{"compound": "NaAlSi", "space_group": "P4/nmm", "method": "r2SCAN", "calculated band gap [eV]": 0.0, "expt.": "band gap 0 eV (a metal, no gap)"}
{"compound": "zinc blende indium monophosphide", "space_group": "F-43m", "system": "+1.6% uniaxial strain along [001]", "method": "Vashishta (force field)", "remark": "without LO-TO splitting", "highest zone-center phonon [cm-1]": 317, "expt.": "unstrained InP (zinc blende (B3), F-43m): highest zone-centre phonon 306.9 cm⁻¹ (confocal micro-Raman)"}
{"compound": "WO2", "space_group": "P42/mnm", "system": "on the lattice of PbO2", "method": "r2SCAN", "density of states within about 0.2 eV of the Fermi level [states/eV per atom]": 1.117}
{"compound": "HfZrTiO6", "space_group": "P3m1", "method": "PBEsol", "electron effective mass [m_e]": 1.70}